Computed values

| Crystal | Symmetry | Case | observed | Theory | Remark | Calculated band gap [eV] |
|---|---|---|---|---|---|---|
| wurtzite AlAs | P6_3mc | +2.4% uniaxial strain along [0001] | unstrained AlAs (F-43m): band gap 2.16 eV | GLLB-SC | - | 2.7 |
| Bi2S3 | R-3c | - | Bi2S3 (phase not stated): band gap 1.3 eV (direct, approximate) | HISS+SOC | - | 1.0 |
| V3Co | Pm-3n | - | - | MN12-SX | - | 0.0 |
| ordered GaP0.5Sb0.5 | P3m1 | +1% uniaxial strain along [1-100] | - | r2SCAN | - | 0.0 |
| Ca2AuN (calcium gold nitride) | R-3m | - | - | HSE06 | doubtful: the k-points may have missed a band edge, or a crossing of bands | 1.3 |
| ordered InP0.875As0.125 | R3m | - | - | TASK | - | 1.4 |
| Ca3N2 | P63/mmc | - | Ca3N2 (α, anti-bixbyite, Ia-3): band gap 1.55 eV | AK13 | - | 2.4 |
| ordered Cd0.6Zn0.4S | I-4m2 | - | - | HSE06 | - | 2.5 |
| Al4 Ge3 In1 La2 | Amm2 | - | - | HSE06 | - | 0.0 |
| intermetallic VW2 | I4/mmm | +1.5% shear strain between [001] and [110] | - | r²SCAN+SOC | - | 0.0 |
| Hf1 O8 Si1 Ti2 | Cmm2 | at 6 GPa | - | HSE06 | - | 3.4 |
| Ge3 Pb1 Si3 Sn1 | Pm | +0.8% biaxial strain in the (001) plane | - | HSE06 | - | 0.2 |